Simulation summary

* YSc2InN4 (space group Cmme): PET-MAD-S 1.6+D3(BJ) (machine-learned potential) volume 12 Å³/atom
* Ti4Nb3Al9 (space group P4/mmm, No. 123), -1% biaxial strain in the (001) plane: DFT (PBEsol) lattice constant a 5.543 Å, lattice constant c 8.210 Å, density 4.694 g/cm³, mean distance to the nearest neighbour 2.769 Å, shortest distance from Ti to its first shell of neighbours 2.771 Å, longest distance from Ti to its first shell of neighbours 2.839 Å; vs experiment: unstrained Ti4Nb3Al9 (P4/mmm): a = 5.607, c = 8.27 Å (X-ray diffraction)